DFT results

PBE+D3(BJ) run on MgSiN2 (magnesium silicon nitride) [P3m1], at 12 GPa finished: calculated band-gap energy = 2.05 eV [measured: MgSiN2 (Pna21) at ambient pressure: band gap 5.6 eV (X-ray emission and absorption)]
r²SCAN run on ordered WGe0.5Si1.5 [I4_1md] finished: ΔEf = -0.18 eV/atom
r²SCAN run on Cd13Fe [C2/m] finished: total magnetic moment per atom = 0.14 μB per atom
GGA-PBE run on InSbSeTe2, isolated sheet, +6% biaxial strain in its plane finished: electron band mass = 0.15 m₀
GGA-PBE run on T2-phase sodium niobium oxide, -1% biaxial strain in the (110) plane finished: electron band mass = 0.41 m₀
optB88-vdW+U run on KCuHgI4 [P222] (remark: doubtful) finished: hole effective mass (harmonic mean over directions) = 1.013 m₀
GW (G₀W₀@PBE) run on cubic strontium titanium oxide, -0.8% biaxial strain in the (001) plane finished: calculated band-gap energy = 3.24 eV [measured: unstrained SrTiO3 (cubic perovskite, Pm-3m): band gap 3.2 eV]
PW91 run on PbAgAu4La2 [R-3m], -3% biaxial strain in the (10-10) plane finished: DOS within ~0.2 eV of EF = 0.475 states/eV per atom
GGA-PBE run on cubic perovskite caesium cadmium fluoride, -1.6% biaxial strain in the (001) plane finished: electron band mass = 0.41 m₀
GGA-PBEsol run on CoFeO2 [P3m1], +1.5% uniaxial strain along [0001] finished: a-axis length = 3.038 Å, lattice constant c = 14.09 Å, crystal density = 6.492 g/cm3, mean nearest-neighbor separation = 2.101 Å, shortest Co–X distance (X in the first shell) = 2.088 Å, longest Co–neighbour distance in the first coordination sphere = 2.124 Å
rev-vdW-DF2 run on SnHfS3Se [P3m1], +2.4% uniaxial strain along [1-100], other dimensions held finished: hole effective mass (harmonic mean over directions) = 0.322 m₀, E(ε) − E(0) = 5.023 meV per atom, uniaxial normal stress (compression negative) = 2.825 GPa
GGA-PBEsol run on MoTaN2 [P-6m2] finished: second-order elastic constant C13 = 219.6 GPa, second-order elastic constant C33 = 769.9 GPa, second-order elastic constant C44 = 159.4 GPa, orientationally averaged unscreened plasma frequency = 5.401 eV, free-carrier plasma energy in the ab plane = 5.274 eV, bare c-axis plasma frequency ωp,c = 5.645 eV
r²SCAN run on AgCu2Sn [P-6m2], +1.6% biaxial strain in the (0001) plane finished: ε⊥ (normal to the (0001) plane) = -1.425 %
GGA-PBEsol run on w-BN [P63mc], +1% uniaxial strain along [0001] finished: mean atomic volume = 5.9 Å³/atom [measured: unstrained BN (F-43m): volume 5.91 Å³/atom (diffraction)]
GGA-PBEsol run on Cd2ZnS3 [C2], +2% biaxial strain in the (001) plane finished: a-axis length = 12.94 Å, unit-cell parameter b = 5.762 Å, lattice constant c = 7.912 Å, crystal density = 4.649 g/cm3, mean nearest-neighbor separation = 2.405 Å, shortest S–X distance (X in the first shell) = 2.342 Å
GGA-PBEsol run on Ga5AlN6 [Cm] finished: electron band mass = 0.20 m₀
SCAN run on ordered GaP0.75As0.25 [Cm], +3% uniaxial strain along [010], other dimensions held finished: calculated band-gap energy = 1.26 eV [measured: GaP0.75As0.25 (alloy, F-43m): band gap 2.12 eV (300 K, indirect, single-crystal epitaxial film, optical measurement)]
GGA-PBEsol run on Sb [Pm-3m], at 8 GPa (remark: doubtful) finished: DOS within ~0.2 eV of EF = 0.426 states/eV per atom
GGA-PBEsol run on ordered Zr0.25Ti0.75Si2 [C222], -1% uniaxial strain along [100] finished: DOS within ~0.4 eV of EF = 0.342 states/eV per atom, E(ε) − E(0) = 1.693 meV per atom, uniaxial normal stress (compression negative) = -3.362 GPa
DFT-LDA run on CsCl-type rhodium aluminide finished: second-order elastic constant C44 = 119.2 GPa, Poisson's ratio (Hill) = 0.305, aggregate compressional wave velocity VP = 6.521 km s⁻¹, vt (polycrystal) = 3.452 km s⁻¹, θD^el = 489.5 K
GGA-PBEsol run on ZrO2 (zirconium oxide) [P4_2/nmc], +2.4% biaxial strain in the (001) plane finished: frequency of the lowest Γ-point optical mode (negative values denote imaginary frequencies) = 39.73 cm-1
GGA-PBE run on PdFe [P4/mmm], on the lattice of NiFe finished: total magnetic moment per atom = 1.50 μB per atom [measured: unstrained PdFe (disordered fcc, Fm-3m): saturation moment per atom 1.5 μB (298 K, atomically disordered)]
GGA-PBEsol run on ordered Mg0.5Zn0.5Te [P-4m2], +3% biaxial strain in the (001) plane (remark: doubtful) finished: average ε∞ = 7.245, long-wavelength refractive index n∞ averaged over polarisation directions = 2.692
r²SCAN run on Zn4CuMgO6 [P3m1] finished: total magnetic moment per atom = 0.08 μB per atom
DFT-LDA run on Sn3Si5 [P-43m] finished: second-order elastic constant C44 = 57.66 GPa
GFN1-xTB (tight binding) run on Ge2Si [Pmn2_1] finished: vt (polycrystal) = 3.016 km s⁻¹, θD^el = 349.3 K
MACE-MPA-0 (machine-learned potential) run on ordered In0.5GaAl0.5O3 [R3] finished: mean atomic volume = 10.4 Å³/atom
PBE+D3(BJ) run on ZrTe5 (zirconium pentatelluride) [Cmcm], +3% uniaxial strain along [100], other dimensions held finished: mean nearest-neighbor separation = 2.904 Å, shortest Te–X distance (X in the first shell) = 2.783 Å, longest Te–neighbour distance in the first coordination sphere = 3.530 Å
PBE+D3(BJ) run on W3NbS2Se6 [Cm] finished: ΔEf = -0.72 eV/atom
GGA-PBEsol run on Cd2Zn2S3Se [P3m1] finished: ΔEf = -0.65 eV/atom
PBE+U run on Mn3KCs2F9 [R3m] finished: mean atomic volume = 18.4 Å³/atom
GGA-PBE run on NiPtFeCr [P4mm] finished: mean atomic volume = 12.6 Å³/atom